First-principles data

When Hg3AsSe4I (P63mc) is calculated with HSE06@PBE, the theoretical band gap Eg is 1.9 eV. In the lab, Hg3AsSe4I (P63mc) shows a band gap of 2.13 eV (optical absorption).